DFT results

SnGe4Si (P3m1), antimony-on-silicon substitution, 1 out of 4; DFT (PBE); a 4.209 Å; c 10.21 Å; ⟨d_NN⟩ (dopant site, 4-fold coordination) 2.722 Å; volumetric strain based on volume per atom 3.316 %
In7As4Sb3 (P1), tin-on-indium substitution (site 2 of 4), 1 out of 14; DFT (r2SCAN); a 6.326 Å; lattice parameter b 7.758 Å; c 10.01 Å; ⟨d_NN⟩ (dopant site, 4-fold coordination) 2.736 Å; volumetric strain based on volume per atom 0.970 %
Ti2NbN3 (I4/mmm); DFT (PBEsol); a 3.024 Å; c 12.79 Å; D_calc 6.550 g/cm³; mean nearest-neighbour distance 2.093 Å; shortest nearest-neighbor distance 2.070 Å
GeP (C2/m), 2D form, 1-layer-thick film; PBE+D3(BJ) (remark: doubtful); electron effective mass 0.27 m0
BaTe3 (P-421m), (1 0 0) surface plane, 7.9 Å thick layer; PET-MAD-S 1.6 (machine-learned potential); surface energy per unit area 0.21 J/m^2
RbAgF3 (I4/mcm); DFT (r2SCAN); formation energy per atom -2.09 eV/atom
Sn3Si4 (Cm), neutral oxygen interstitial, 42-atom supercell; DFT (r2SCAN); DOS within ~0.4 eV of E_F 0.123 states/eV per atom
BiSbBr6 (C2), 2D form, 2-layer; HSE06+D3(BJ); electron affinity (EA) 4.10 eV
ordered W0.5Mo0.5S2 (P-6m2), neutral missing sulfur atom (next to 3 W), 24-atom supercell; PBE+D3(BJ); calculated maximum gap around the Fermi energy 0.449 eV; calculated energy gap between occupied and unoccupied states 0.449 eV; vs measured: undoped W0.5Mo0.5S2 (alloy, P63/mmc): band gap = 1.4 eV (photoluminescence at ambient conditions)
wolframite-type InTaO4, (0 0 1) surface plane, 5.2 Å thick layer; HSE06@PBE; calculated E_g 4.51 eV
Sn2S3Se (Pmc21), sheet, 1 layer; MACE-MPA-0+D3(BJ) (machine-learned potential); cleavage energy 0.37 J/m^2
ordered Cd0.8Hg0.2Te (I-4); r2SCAN+D4; electron effective mass 0.07 m0
Hf5CN4 (I4/m), (1 1 0) surface plane, 5.1 Å thick layer; vdW-DF-cx; work function φ 2.41 eV
Y2ScInN4 (R-3m), (11-20) surface plane, 8.3 Å thick layer; HSEsol; electron affinity (EA) 2.34 eV
ordered In0.5Ga0.5S (Pmn21), (1 0 0) surface plane, 5.7 Å thick layer; WC; electron affinity (EA) 4.75 eV
In6Se3Te2S (Cm), 2D form, 1-layer-thick film; r2SCAN+D4; cleavage energy 0.20 J/m^2